DFT results

olivine Cd₂GeO₄ was studied in r²SCAN0, where its formation energy equals -1.58 eV/atom.
AgAuTe₄ [P2/c] was studied in LAK, Reuss's bound, as under hydrostatic pressure, where its bulk modulus equals 25 GPa. Measurements on it find a bulk modulus of 41.1 GPa (low-pressure monoclinic P2/c, single crystal, 300 K, high-pressure XRD).
Co3Al2Si3O12 [Ia-3d] was studied in r²SCANh, where its elastic constant C33 equals 326 GPa, its elastic constant C44 equals 95.0 GPa and its elastic constant C66 equals 95.0 GPa.
h-HoMnO₃ was studied in vdW-DF3-opt2, where its volume equals 12.1 Å³/atom. Measurements on HoMnO3 (P63cm) find a volume of 12.43 Å³/atom (diffraction).
Within optB86b-vdW, scheelite-type ZrGeO₄ is found to have a bulk modulus of 217 GPa. Experimentally, ZrGeO4 (I41/a) has a bulk modulus of 238 GPa.
diamond cubic Si [Fd-3m] was studied in MS2, where its lattice constant a equals 5.434 Å. As measured, it has a = 5.42 Å (298 K).
orthorhombic KClO₄ (geometry optimized at the r²SCAN-D4 level) was studied in r²SCAN (remark: of the electrons alone, at long wavelengths), where its refractive index equals 1.49 and its birefringence equals 0.00397. As measured, it has a refractive index of 1.4737 (orthorhombic, at 589 nm, single value).
ordered In₀.₅Al₀.₅P [I4̄2d] was studied in r²SCAN+rVV10, where its formation energy equals -0.54 eV/atom.
Within MS2, baryte (BaSO₄) is found to have a formation energy of -2.33 eV/atom. Experimentally, BaSO4 (Pnma) has a formation enthalpy of -1473.2 kJ/mol (298 K).
Within DD-RSH-CAM with spin-orbit coupling, crocoite (PbCrO₄) (using the r²SCAN-relaxed structure) is found to have a calculated least direct gap of 3.76 eV. In the lab, PbCrO4 (P21/c) shows a band gap of 2.3 eV (monazite, monoclinic P21/n, optical absorption).
Within PBE, Cu3Au-type ScPt₃ is found to have a volume of 16.1 Å³/atom. As measured, it has a volume of 15.50 Å³/atom (diffraction).
Within r²SCANh, chalcopyrite CuAlTe₂ is found to have a calculated band gap of 2.29 eV. When it is measured, the band gap is 2.06 eV (approximate).
Within PBEsol, Heusler Co2TiSn [Fm-3m] is found to have a net magnetic moment of 0.50 μB/atom. Experiment gives Co2TiSn (Fm-3m) a saturation moment per atom of 0.5275 μB.
YBCO-124 (Ba2YCu4O8) was studied in BEEF-vdW, Reuss's bound, as under hydrostatic pressure, where its bulk modulus equals 88 GPa. As measured, Ba2YCu4O8 (Cmmm) has a bulk modulus of 112 GPa (124, 301 K, high-pressure x-ray diffraction).
zircon DyVO₄ was studied in rVV10, where its bulk modulus equals 136 GPa. Experiment gives it a bulk modulus of 140 GPa (from the elastic constants).
Within PBE, Os [P63/mmc] is found to have a bulk modulus of 400 GPa. Experiment gives it a bulk modulus of 372.65 GPa (298 K).